Computed values

According to optB88-vdW, LaCdIn5 (P4/mmm) (remark: without LO-TO splitting) has a highest Γ-point phonon frequency of 141 cm-1.

At the vdW-DF2 level, rhombohedral HgCdSTe (R3m) (remark: without LO-TO splitting) shows a highest Γ-point phonon frequency of 221 cm-1.

At the PET-OMat-S (machine-learned potential) level, FePtSe4 (P21/c) (remark: without LO-TO splitting) shows a highest Γ-point phonon frequency of 243 cm-1.

According to DFT-PBEsol, monoclinic Li2InGaSe2Te2 (C2) (remark: without LO-TO splitting) has a highest Γ-point phonon frequency of 351 cm-1.

At the rev-vdW-DF2 level, trigonal SrAlGeH (P3m1) (remark: without LO-TO splitting) shows a highest Γ-point phonon frequency of 1208 cm-1. As measured, SrAlGeH (P3m1) has a highest zone-centre phonon of 1220 cm⁻¹ (powder, FT-IR absorption in a KBr pellet).

According to PET-OMat-S (machine-learned potential), Ba2AgTl4Al3 (P-4m2) (remark: without LO-TO splitting) has a highest Γ-point phonon frequency of 226 cm-1.

According to DFT-HSE06, tetragonal ZrCdAl2 (P4/mmm) (remark: without LO-TO splitting) has a highest Γ-point phonon frequency of 296 cm-1.

According to rVV10, a 2D slab of niobium disulfide (+2% in-plane uniaxial strain perpendicular to the shortest lattice vector) (remark: without LO-TO splitting) has a highest Γ-point phonon frequency of 375 cm-1.